First-principles data

BaCaAs₂(112̄0) slab (P6̄m2), d_slab = 14.2 Å by DFT-PBEsol -> calculated E_g 0.00 eV
3R-WS₂, sheet, thickness of 3 layers by GW (G0W0 from r2SCAN) -> calculated E_g 1.90 eV [experiment: WS2 (R3m): optical gap = 1.95 eV (film, 1 layer, 295 K, micro-photoluminescence peak)]